First-principles data

wurtzite InN (space group P6$_3$mc, #186) was studied in PBE+D3, where its atomic volume equals 16.0 Å3/atom. In experiments on it, the volume is 15.39 Å³/atom (diffraction).